palladium tetrafluoride (PdF4) [Fdd2], +2.4% equibiaxial strain in (001) | DFT-r2SCAN (remark: doubtful: two programs disagree under PBEsol) | lattice constant c 5.614 Å [lab value: PdF4 (Fdd2): c = 5.84 Å (296 K, X-ray powder diffraction, on the paper's own axes)]
In5As4Sb [R3m], -0.75% uniaxial strain along [11-20] | DFT-r2SCAN | lattice constant c 53.80 Å | density 5.560 g/cm³ | mean distance to the nearest neighbour 2.659 Å | shortest distance from In to its first shell of neighbours 2.634 Å | longest distance from In to its first shell of neighbours 2.831 Å | mean transverse strain 0.226 %
antimony(III) oxyfluoride (SbOF) [R-3m] | DFT-HSE06 (remark: doubtful: two programs disagree under PBEsol) | lattice constant c 20.98 Å
InGaO3 II, -0.75% uniaxial deformation along [11-20] | DFT-r2SCAN | lattice constant c 12.07 Å | density 6.729 g/cm³ | mean distance to the nearest neighbour 1.985 Å | shortest distance from In to its first shell of neighbours 2.183 Å | longest distance from In to its first shell of neighbours 2.192 Å | mean transverse strain 0.258 % [lab value: unstrained InGaO3 (P63/mmc): a = 3.31, c = 12.039 Å (database record of J. Inorg. Nucl. Chem. 30)]
Al2PSb [R3m], -1.5% biaxial strain in the (10-10) plane | DFT-r2SCAN | lattice constant c 19.97 Å | density 3.538 g/cm³ | mean distance to the nearest neighbour 2.432 Å | shortest distance from P to its first shell of neighbours 2.351 Å | longest distance from P to its first shell of neighbours 2.473 Å | strain normal to the (10-10) plane 0.983 %
BTeF [P3m1] | r2SCAN+D3(BJ) (remark: doubtful: two programs disagree under rev-vdW-DF2) | lattice constant c 5.225 Å
CsAgMgTe2 [I-4m2], +1.5% uniaxial deformation along [100] | DFT-r2SCAN | lattice constant c 15.91 Å | density 5.045 g/cm³ | mean distance to the nearest neighbour 3.089 Å | shortest distance from Te to its first shell of neighbours 2.860 Å | longest distance from Te to its first shell of neighbours 2.874 Å | mean transverse strain -0.331 %
rhombohedral KNbO3 [R3m], +4.5% uniaxial strain along [11-20] | DFT-r2SCAN | lattice constant c 6.959 Å | density 4.463 g/cm³ | mean distance to the nearest neighbour 2.052 Å | shortest distance from O to its first shell of neighbours 1.862 Å | longest distance from O to its first shell of neighbours 2.276 Å | mean transverse strain -0.727 % [lab value: unstrained KNbO3 (Amm2): density = 4630 kg/m³ (single crystal)]